Calculated properties

Calculations on Pd4GeSi in P-6m2 with DFT (PBEsol) (remark: doubtful: it includes the strain energy of another functional's geometry) yield a formation energy per atom of -0.49 eV atom⁻¹. With optB88-vdW, we obtain for In$_3$BiSe$_2$Te$_4$ in R3m, No. 160 (remark: doubtful: it includes the strain energy of another functional's geometry) a formation energy per atom of -0.33 eV atom⁻¹. Calculations on ordered Zr$_{1.5}$Ti$_{1.5}$CN$_2$ in Cm, No. 8 with DFT (r2SCAN) yield a formation energy per atom of -1.65 eV atom⁻¹. With DFT (r2SCAN), we obtain for ordered Zr$_{0.25}$Hf$_{0.5}$Ti$_{0.25}$Si in Pmm2, No. 25 (remark: doubtful: it includes the strain energy of another functional's geometry) a formation energy per atom of -0.47 eV atom⁻¹. With MACE-MPA-0 (machine-learned potential), we obtain for ordered Hf$_{0.5}$Ti$_{0.5}$O$_2$ in P2$_1$, No. 4 a formation energy per atom of -3.38 eV atom⁻¹. In experiments on HfTiO4 (orthorhombic alpha-PbO2 type, disordered, Pbcn), the formation enthalpy is -2034 kJ/mol (powder, 298 K, oxide-melt solution calorimetry with tabulated oxide enthalpies). Calculations on TaZr3C2Ge2 in Cmm2 with DFT (PBE) yield a formation energy per atom of -0.09 eV atom⁻¹. Calculations on Cu$_3$Te$_2$ in P4mm, No. 99 with rSCAN (remark: doubtful: it includes the strain energy of another functional's geometry) yield a formation energy per atom of -0.05 eV atom⁻¹. With PET-OMAD-S (machine-learned potential), we obtain for AlGaTi in I4$_1$md, No. 109 a formation energy per atom of -0.48 eV atom⁻¹.